Calculated properties

crystal & space group & case & functional & remark & top zone-centre optical mode [cm⁻¹] & measured \\
\hline
NaCuSe & P4/nmm, no. 129 & +2% uniaxial strain parallel to [110] & CHGNet 0.3.0 (machine-learned potential) & without LO-TO splitting & 144 & - \\
Ti2CdPb & Pmmm, no. 47 & biaxial ε_∥ = -0.75%, (001) plane & PET-OMAD-S (machine-learned potential) & without LO-TO splitting & 221 & - \\
low quartz (SiO2) & - & biaxial ε_∥ = +2%, (0001) plane & non-SCC DFTB (tight binding) & without LO-TO splitting & 1188 & unstrained SiO2 (P3221): highest zone-centre phonon 1157 cm⁻¹ (1.5 K, infrared reflectivity fit) \\
ZrCrN2 & P4/mmm, no. 123 & - & r2SCAN & without LO-TO splitting & 557 & - \\
NiAs-type MoN & - & under uniaxial strain of +1% in the [0001] direction, other dimensions fixed & PBEsol & without LO-TO splitting & 565 & - \\
La4Zr3O12 & R-3 & - & MACE-MPA-0 (machine-learned potential) & without LO-TO splitting & 696 & - \\
GeTi2SnO6 & P4/mmm, no. 123 & - & MACE-MPA-0 (machine-learned potential) & without LO-TO splitting & 689 & - \\
TiMoN2 & C2/m, no. 12 & - & PBEsol & without LO-TO splitting & 642 & - \\